AgZnZr (space group I4mm, no. 107) by hybrid DFT (HSE06) (remark: doubtful: it includes the strain energy of another functional's geometry) => enthalpy of formation -0.10 eV atom⁻¹
Al₂NP (space group P4̄m2, no. 115) by PET-OMAD-S (machine-learned potential) (remark: without LO-TO splitting) => maximum zone-center phonon frequency (no LO-TO splitting) 533 1/cm
BaGeRhSi₂ (space group I4mm, no. 107) by DFT (PBEsol) => elastic modulus C33 154.4 GPa, elastic modulus C44 53.29 GPa, direction-averaged Drude plasma frequency 3.921 eV, basal-plane Drude plasma energy ħω_p 3.826 eV, intraband plasma frequency ωp (E ∥ c) 4.106 eV, (ρλ)_avg over directions 19.38 10⁻¹⁶ Ω m²
Br₆CsHfRb (space group I4̄, no. 82) by DFT (PBEsol) => transverse acoustic velocity vT in polycrystalline form 1.153 km s⁻¹, θD from elastic constants 117.9 K
Ba₂CaO₆W (space group C2/m, no. 12), uniaxial [001] strain of +2% by DFT (r2SCAN) => static relative permittivity 26.4
Ir10CoNi (space group I4/mmm) by PBEsol+DMFT => maximum dynamically screened moment of a d shell in the paramagnetic state 0.862 μ_B, largest instantaneous d-shell magnetic moment 1.634 μ_B, quasiparticle mass enhancement 1/Z 1.416
alpha-PbO2-type O₂Ti, uniaxial [010] strain of +1.2% by GFN1-xTB (tight binding) => mean atomic volume 9.2 Å³/atom; vs observed: unstrained O2Ti (P42/mnm): volume = 10.39 Å³/atom (diffraction)
Ba₃Hf₂O₇ (space group I4/mmm, no. 139) by r²SCAN+D3(BJ)-ATM (remark: without LO-TO splitting) => maximum zone-center phonon frequency (no LO-TO splitting) 680 1/cm
MoTa (space group Amm2, no. 38) by DFT (r2SCAN) => density of electronic states g(E) within roughly 0.2 eV on either side of the Fermi level 0.793 states/eV per atom
Cu₂Ti₃ (space group I4/mmm, no. 139) by DFT (PBEsol) => mean atomic volume 14.4 Å³/atom
Cd₂SSe₂TeZn₂ (space group Cm, no. 8) by optB88-vdW => conduction-band effective mass 0.08 m0
cubic ReO3 (space group Pm-3m), +1% uniaxial strain along [111] by LDA (VWN) => density of electronic states g(E) within roughly 0.2 eV on either side of the Fermi level 0.219 states/eV per atom, mean Fermi speed 8.701 10⁵ m/s
Nb3HfCN3 (space group I4mm) by DFT (PBEsol) => lowest optical phonon frequency at Γ (imaginary shown as negative) 142.0 1/cm
Mo₃Ta₅ (space group P4/mmm, no. 123) by hybrid DFT (HSE06) => enthalpy of formation -0.18 eV atom⁻¹
chalcostibite CuS₂Sb, uniaxial [001] strain of +0.5% by DD-RSH-CAM => computed Eg (direct) 1.714 eV; vs observed: unstrained CuS2Sb (Pnma): smallest direct gap = 1.45 eV (powder, diffuse reflectance)
Na₂SSe₃SiSr (space group Cm, no. 8) by DFT (r2SCAN) => conduction-band effective mass 0.49 m0